WP in P-6m2 | MACE-MPA-0 (machine-learned potential) | V/N 14.4 A^3/atom [lab value: WP (Pnma): volume 14.39 Å³/atom (diffraction)]
NaLiGe4N6 in Cm | PET-OMat-S (machine-learned potential) | V/N 12.0 A^3/atom